- NiO (space group No. 166), N_O, on 1 of 14 sublattice sites: PBEsol net magnetic moment of the simulation cell (spin only) 0.958 μ_B, largest local magnetic moment (spin contribution) 1.248 μ_B
- ordered Sr0.5Ca0.5TiO3 (space group No. 63), Fe_Ti, with 12.5% iron: PBE+U computed HOMO-LUMO gap 0.000 eV
- NiIr3Ge2Si2 (space group Fmm2): RPBE (remark: doubtful: it includes the strain energy of another functional's geometry) excess enthalpy over a mechanical mixture of Pmm2 Ni2GeSi and Pmm2 Ir2GeSi 0.222 meV atom⁻¹
- Y2PdNiBi2 (space group R3m), Co substituting for Ni, 1 in 4: PBE (remark: doubtful: it includes the strain energy of another functional's geometry) ΔE_sub 0.79 eV
- 2H-Ag: SCC-DFTB (tight binding) average volume per atom 19.3 A^3/atom; vs experiment: volume = 17.81 Å³/atom (diffraction)
- nickeline (NiAs): PW91 DOS near EF (about ±0.4 eV) 0.562 states/eV per atom
- NaCl-type LiBr: r2SCAN computed energy band gap 5.84 eV; vs experiment: optical gap = 7.2 eV (lowest absorption peak)
- Ru2CoNi (space group No. 47), (110) surface, 4.2 Å thick: PBEsol work function Φ 5.24 eV
- In3AsP2 (space group No. 99), (110) surface, 11.3 Å thick: PBE average nearest-neighbor distance ⟨dNN⟩ 2.597 Å, slab thickness between the outermost nuclei 9.111 Å, shortest interatomic distance d_min 2.329 Å
- Ge2SiN4 (space group No. 11), (010) surface, 6.1 Å thick: SevenNet-l3i5 (machine-learned potential) specific surface energy 2.10 J/m²
- Mg2Si (space group Fm-3m), (111) surface, 11.0 Å film: PBE electron affinity χ 2.59 eV
- MoAsF (space group No. 160): PBE+D3(BJ) (remark: doubtful) orientationally averaged electronic relative permittivity εr,∞ 14.78, long-wavelength refractive index n∞ averaged over polarisation directions 3.844
- zinc-blende CdS, (110) surface, 12.6 Å thick: Stillinger-Weber (force field) specific surface energy 0.92 J/m²
- wurtzite ZnS, (10-10) surface, 9.8 Å thick: HSE06@PBE electron affinity χ 3.26 eV; vs experiment: ZnS (zincblende, F-43m): electron affinity = 3.9 eV
- GaBP2 (space group No. 156), (11-20) surface, 5.2 Å thick: PBE+D4 (remark: doubtful: it includes the strain energy of another functional's geometry) specific surface energy 0.95 J/m²
- S (space group No. 152), As_S, 1-in-24 doping, with +1.5% equibiaxial strain parallel to (0001): LDA net magnetic moment of the simulation cell (spin only) 1 μ_B, largest local magnetic moment (spin contribution) 0.251 μ_B
- InAs, (110) slab, around 9 angstroms thick, outermost arsenic swapped out for nitrogen: HSE06@PBE (remark: doubtful: the gap is so narrow that the bands may be crossed or inverted) computed energy band gap 0.02 eV
- vacancy-ordered double perovskite Cs2HfCl6: r2SCAN computed minimum vertical band gap 4.675 eV; vs experiment: optical gap = 5.6 eV (powder, photoluminescence excitation maximum of the intrinsic 375 nm emission)
- YTaO4 (space group P21), (100) surface, 15.3 Å film: PBE (remark: doubtful: it includes the strain energy of another functional's geometry) specific surface energy 1.05 J/m²
- SnSi2Ge3 (space group No. 156), V_Si^0 (next to 1 Ge and 3 Si), calculated in a cell of 24 atoms: PBE DOS near EF (about ±0.4 eV) 0.224 states/eV per atom
- TiMoSe4 (space group No. 187), I_Se (next to 3 Mo), on 1 of 16 sublattice sites: rev-vdW-DF2 DOS near EF (about ±0.4 eV) 0.274 states/eV per atom
- ZrSnS4 (space group No. 10), freestanding sheet, 1 ML: LDA (remark: doubtful: it includes the strain energy of another functional's geometry) heat of formation -0.97 eV per atom
- ordered Mg0.25Cd0.75S0.25Se0.25Te0.5 (space group No. 25): PBEsol bulk modulus B 46 GPa
- Ni2CuZn (space group No. 225): LDA mean magnitude of the group velocity on the Fermi surface 6.053 10⁵ m/s
- SnBiSbSe4 (space group No. 160), freestanding sheet, 2-layer slab: PBE0 computed energy band gap 1.16 eV
- ZnTiSb2 (space group R3m), sheet, 2 layers: LDA (remark: doubtful) ionization potential 4.68 eV
- Si9C (space group No. 160), V_Si^0 (site 6 of 9), 40-atom supercell, C-rich conditions: SevenNet-l3i5 (machine-learned potential) defect formation enthalpy ΔHf 2.31 eV
- Ga6Se5S, freestanding sheet: PET-OMat-S (machine-learned potential) mixing energy relative to isostructural GaSe and GaS sheets 2.196 meV atom⁻¹
- ordered Ga0.6Al0.4P (space group No. 8), Ga_Al^0 (site 1 of 2), vs. pure elements, 30 atoms/cell: PBEsol defect formation enthalpy ΔHf 0.35 eV
- tetragonal LaVO4 (space group No. 141): PBEsol ρ 4.705 g/cm3, average nearest-neighbor distance ⟨dNN⟩ 1.837 Å, lattice constant a 7.429 Å, c-axis length 6.493 Å, average distance between La and its 8 nearest neighbours 2.489 Å; vs experiment: a = 7.457, c = 6.548 Å (powder)
- SbBiSeTe2 (space group R3m), sheet, 2 layers: PET-OMat-S+D3(BJ) (machine-learned potential) cleavage energy 0.40 J/m²
- Pb2SnBr2I4 (space group No. 156): PBE+D3(BJ) lattice constant a 4.484 Å, c-axis length 20.21 Å